Simulation summary

We ran r2SCANh on LiZnP (F-43m, No. 216) and found that its V/N is 15 Å³ per atom. Experimentally, it has a volume of 16.08 Å³/atom (diffraction). When BaVTeO6 (P-31c) is calculated with r2SCAN+U, the highest magnetic moment on any atom is 0.81 Bohr magnetons, the magnetization is 0.00 T and the magnetic energy difference ΔE = E_other − EFM (lowest-energy other order) is -6 meV per magnetic atom. We ran r2SCANh on Cu18Sc17MoO36 (P-3m1, No. 164) and found that its V/N is 13 Å³ per atom. We ran RPBE on the (010) surface of Ca2ZnBi2 (Cmc21) (remark: relaxed again to a volume 9% larger than its try's) and found that its H adsorption energy (RPBE) is 0.01 eV.